DFT results

With HSE06+D3, we obtain for C10H10Ru [Pnma, orthorhombic] ([100]–[001] shear strain: +4.5%) a calculated smallest direct gap of 5.171 eV, an energy relative to the unstrained cell of 0.444 meV/atom and a shear stress of 0.314 GPa.
Calculations on Ge2MoV2 [P4/mbm, tetragonal] with HSE06 yield a volume of 14 Å³ per atom.
With PBEsol, we obtain for Si2Ge3C [Cm] a density of states within about 0.2 eV of the Fermi level of 0.093 states/eV per atom.
Calculations on RuSn2 [I4/mcm, tetragonal] with r2SCAN yield a density of states within about 0.4 eV of the Fermi level of 0.628 states/eV per atom, a shear modulus (Hill average) of 68.55 GPa, a Young's modulus (Hill average) of 175.5 GPa, an elastic constant C11 of 232.7 GPa, an elastic constant C12 of 86.27 GPa and an elastic constant C13 of 85.56 GPa.
Calculations on C2MgN2Se2 [P21/c] (at 1.5 GPa) with rVV10 yield a volume of 18 Å³ per atom.
With TASK, we obtain for Cu2HPSe4 [P1, triclinic] a hole mass (harmonic mean over directions) of 0.353 m_e.
With PBEsol, we obtain for AsC2CdHf4 [P-6m2, hexagonal] a volume of 16 Å³ per atom.
With r2SCANh, we obtain for CaCoO8S2 [C2/m, monoclinic] a largest spin moment on one atom of 2.772 μB.
With r2SCAN, we obtain for AlLuO8Ta2 [P2, monoclinic] an onset of strong absorption (10 per μm) of 4.818 eV, a reflectance at 589 nm of 13.94 %, a refractive index at 589 nm of 2.192, an extinction coefficient at 589 nm of 0.000, a refractive index at 193 nm of 2.036 and an extinction coefficient at 193 nm of 1.250.
With LDA, we obtain for CaSn2Te3 [P-3m1, trigonal] (ε_biax = +2% in the (0001) plane, all other strains zero) a hole mass (harmonic mean over directions) of 0.122 m_e, an energy relative to the unstrained cell of 7.732 meV/atom and a mean in-plane stress, positive in tension of 1.937 GPa.
Calculations on GaMn6Si5Zr [P-6m2, hexagonal] with HSE12s yield a calculated band gap of 0.0 eV.
Calculations on Sc2Nb2Fe2SiGe3 [Cm] (+0.75% biaxial strain in the (100) plane) with PBEsol yield a density of states within about 0.2 eV of the Fermi level of 0.713 states/eV per atom, an energy relative to the unstrained cell of 1.451 meV/atom and a mean in-plane stress, positive in tension of 1.957 GPa.
With SevenNet-0 (machine-learned potential), we obtain for Mo6Nb5Ta [Immm, orthorhombic] (-3% (100) biaxial strain) an energy relative to the unstrained cell of 18.46 meV/atom and a mean in-plane stress, positive in tension of -6.108 GPa.
Calculations on Mo2Se8TaW [Imm2, orthorhombic] with vdW-DF-cx yield a density of states within about 0.4 eV of the Fermi level of 0.276 states/eV per atom.
Calculations on O4WZr [I4_1/amd, tetragonal] with SevenNet-0 (machine-learned potential) yield a lowest optical phonon at the zone centre (negative if imaginary) of 46.54 cm⁻¹.
Calculations on Br6NbV [Fm-3m, cubic] (3 GPa) with r2SCAN yield a net magnetic moment of 0.2 μB per atom.
Calculations on Al2PtRu [P4/mmm, tetragonal] with vdW-DF2 yield a formation energy of -0.9 eV per atom.
Calculations on AgBr6Pd [C2/m, monoclinic] (+0.5% (001) biaxial strain) with PBEsol+DMFT yield a calculated band gap of 0.0 eV.
With PET-OMat-S (machine-learned potential), we obtain for IrSi2U [Immm, orthorhombic] a volume of 18 Å³ per atom.
With MS1, we obtain for Co4Ni3Ga [I4/mmm] a calculated band gap of 0.0 eV.
With LDA, we obtain for Al2Ti [Cmmm, orthorhombic] (6 GPa) a density of states within about 0.2 eV of the Fermi level of 0.430 states/eV per atom.
Calculations on beta-Sn [I41/amd] (-1.2% uniaxial strain along [001]) with r2SCAN yield a lattice constant a of 5.884 Å, a lattice constant c of 3.177 Å, a density of 7.169 g/cm³, a mean distance to the nearest neighbour of 3.047 Å, a shortest distance from Sn to its first shell of neighbours of 3.047 Å and a longest distance from Sn to its first shell of neighbours of 3.177 Å. Measurements on unstrained Sn (body-centred tetragonal, I41/amd) find a density of 7.28 g/cm³. Measurements on unstrained Sn (white tin (tetragonal), I41/amd) find a = 5.82, c = 3.16 Å.
Calculations on Au2PdZn2 [R-3m, rhombohedral] with PET-OMat-S (machine-learned potential) yield an elastic constant C44 of 36.60 GPa, a Poisson's ratio (Hill average) of 0.393, a longitudinal speed of sound in a polycrystal of 3.492 km/s, a transverse speed of sound in a polycrystal of 1.466 km/s and an elastic Debye temperature of 196.0 K.
With r2SCAN+D3(BJ), we obtain for Hf2Se3 [C2/m, monoclinic] a density of states within about 0.2 eV of the Fermi level of 0.419 states/eV per atom.
With PBEsol, we obtain for AsAuCa [P-62m, hexagonal] (remark: doubtful) a density of states within about 0.2 eV of the Fermi level of 0.093 states/eV per atom.
With PBEsol+D3(BJ)-ATM, we obtain for CO2 [P4_2/mnm, tetragonal] (4 GPa) a volume of 11 Å³ per atom. Measurements on CO2 (Pa-3) at ambient pressure find a volume of 14.82 Å³/atom (150 K, diffraction).
Calculations on F3NaZn [R3c, rhombohedral] with PBEsol (remark: doubtful) yield a hole mass (harmonic mean over directions) of 1.557 m_e.
With PBEsol, we obtain for AlPt9Sn2 [P4/mmm, tetragonal] a density of states within about 0.4 eV of the Fermi level of 0.399 states/eV per atom.
With PET-OMat-S (machine-learned potential), we obtain for Co2NiPt [P4/mmm, tetragonal] (ε_biax = -2.4% in the (001) plane, all other strains zero) an energy relative to the unstrained cell of 17.70 meV/atom and a mean in-plane stress, positive in tension of -9.600 GPa.
Calculations on beta-OPb (4 GPa) with rev-vdW-DF2 yield a calculated smallest direct gap of 1.885 eV. As measured, OPb (P4/nmm) at ambient pressure has a smallest direct gap of 2.84 eV (300 K, optical absorption).
Calculations on AuBr3ClFe [P1, triclinic] with r2SCAN+D3(BJ) yield a net magnetic moment of 0.0 μB per atom.
Calculations on In5N2Sb3 [Imm2, orthorhombic] with vdW-DF-cx yield a density of states within about 0.2 eV of the Fermi level of 0.271 states/eV per atom.